Computed values

Task: estimate the DFT-r2SCAN result for barium bromate (Ba(BrO3)2) [Fdd2, #43].
Answer: electronic permittivity by r2SCAN 2.78

When PtGe2 (Pnnm) is measured, the volume is 17.39 Å³/atom (diffraction).
Q: What does DFT-PBE give for platinum digermanide (PtGe2) [Pnnm, #58]?
A: The volume is 18 Å³ per atom.

Q: What does DFT-r2SCAN give for PbMg [P4/mmm, #123]?
A: The volume is 26 Å³ per atom.

Q: What does DFT-HSE06 give for As2TeS2 [P2_1/c, #14]?
A: The calculated least direct gap is 2.10 eV.

Q: What does our DFT code (PBEsol) give for CdTe: CdTe with 1 In and 1 P added, and 1 Cd and 2 Te removed, in charge state −2, structure 1dc9ef?
A: The energy from the start is 0.15 eV.

Q: What does DFT-PBE give for CeTc2 [Fd-3m]?
A: The volume is 19 Å³ per atom.

Task: estimate the DFT-HSE06 result for RhB3S3 [Cm, #8].
Answer: calculated band gap 3.0 eV

Task: estimate the VASP (LDA) result for magnesium ejected from its lattice site in GaN under an applied strain of +0.5%.
Answer: least electron energy that displaces 148 keV, energy of the Frenkel pair 7.89 eV, barrier against return 1.11 eV and pair's relaxation volume 10.9 Å³

Task: estimate the DFT code (LDA) result for Si-face 3C-SiC(111) with mixed Cl/H/NH2 termination (1/3 ML each) (remark: counted from the hydrogen-terminated face).
Answer: added surface stress -0.896 N/m

Task: estimate the DFT-r2SCAN result for PtSi39 [I-4].
Answer: formation energy 0.0 eV per atom

Q: What does DFT-PBE give for the −1% strained H3C-Si-O-Si(NH)-Br surface dimer?
A: The strain and crowding energy is 1.21 eV per dimer.

Q: What does DFT-r2SCAN give for Zr2Ti5N8 [P-1]?
A: The volume is 11 Å³ per atom.

Task: estimate the a learned potential, on slabs that it relaxed and DFT didn't result for GaCaC3 [P6/mmm, #191].
Answer: mean surface energy of the equilibrium shape, from slabs that a learned potential relaxed and DFT didn't 1.19 J/m², share of the equilibrium shape on its main form of face, from slabs that a learned potential relaxed and DFT didn't 45 %, flatness of the equilibrium shape, from slabs that a learned potential relaxed and DFT didn't 3.01, elongation of the equilibrium shape, from slabs that a learned potential relaxed and DFT didn't 1 and sphericity of the equilibrium shape, from slabs that a learned potential relaxed and DFT didn't 0.78

Q: What does DFT-r2SCAN give for Rb8Sb2O9 [P-1, #2]?
A: The volume is 23 Å³ per atom.

Q: What does DFT-r2SCAN give for HfO2: monoclinic HfO2 with 2 F and 1 Ti added, and 1 Hf and 1 O removed, structure faf289?
A: The energy from the start is -0.22 eV.

Q: What does DFT-r2SCAN give for TlGdO2 [R-3m]?
A: The density is 9.36 g/cm³, the energy above competing phases is 101 meV/atom and the cohesive energy is 5.42 eV/atom.

Task: estimate the VASP (PBE, initial state) result for the +1% strained H2N-Si-O-Si(O)(O)-Br surface dimer.
Answer: O 1s shift -0.33 eV and Si 2p shift of the right atom 2.07 eV

Task: estimate the VASP (RPBE) result for Pt3Au/Os(0001) at −1.5% strain, 25 °C, 1 Pa.
Answer: lowest exchange energy with the second layer 1.49 eV, barrier of O + H 0.97 eV, barrier of OH + H 0.60 eV and log10 of the cleaning time in seconds 4.37

Q: What does HSE06+D3 give for SnGeO3 [P2_12_12_1, #19]?
A: The calculated band gap is 3.8 eV.

Task: estimate the r2SCAN ΔSCF with a full core hole result for H3C–Si(O)–Si–Br dimers at +1.5% strain.
Answer: Si 2p shift of the left atom 0.72 eV and Si 2p shift of the right atom 0.74 eV

Q: What does VASP (PBEsol with hybrid band edges) give for AlN with 30% GaN, doped with 10^15.5 cm⁻³ Mg, grown at 800 °C with anion share 1 and 10^0 bar of hydrogen, annealed at 800 °C (remark: hydrogen from H2 or its compound with the anion, whichever gives it the lower chemical potential)?
A: The acceptor level is 1.01 eV.

Task: estimate the r2SCAN+rVV10 result for TiTe3 [P21/m].
Answer: density 6.52 g/cm³, energy above competing phases 41 meV/atom, cohesive energy 3.66 eV/atom and states at Fermi level 0.33 per eV per atom

Task: estimate the DFT-r2SCAN result for IrGe [Pnma, #62].
Answer: magnetic moment 0.0 μB per atom

Q: What does DFT-r2SCAN give for Cu4BaSe3 [R-3m, #166]?
A: The density is 6.49 g/cm³, the energy above competing phases is 107 meV/atom and the cohesive energy is 3.76 eV/atom.

Q: What does vdW-DF-cx give for In2ZnO2Cl4 [C2/m, #12]?
A: The magnetic moment is 0.0 μB per atom.

Task: estimate the DFT-r2SCAN result for CrTaSi [Pnma, #62].
Answer: largest atomic moment 2.25 μB, magnetisation 0.00 T, size of the spin polarisation at Fermi level 0.0 % and lead of parallel spins over the best other order -126 meV per magnetic atom

Q: What does DFT-PBE give for the (021) surface of ThSn2 [Cmcm]?
A: The work function is 4.2 eV.

Q: What does our DFT code (r2SCAN) give for CuGaO2:Mg (N_Mg = 10^20.55 cm⁻³, T_growth = 570 °C, anion share = 0.7, Cu share = 1) (remark: an upper limit)?
A: The log10 of the compensating charge per cm³ is 12.

Task: estimate the VASP (PBE) result for F on diamond (111).
Answer: grafting energy 1.33 eV per site

Q: What does PBE+U give for Ag(100)|MgO|NiO at −1.5% strain?
A: The work function is 3.70 eV, the ordering energy is 69.2 meV, the film's stress is -2.88 N/m and the work of separation is 0.311 J/m².

Q: What does DFT-r2SCAN give for Ag2BiSbO6 [R3]?
A: The magnetic moment is 0.0 μB per atom.

Task: estimate the DFT-PBE result for LiBaCuGe [P21/m].
Answer: volume 23 Å³ per atom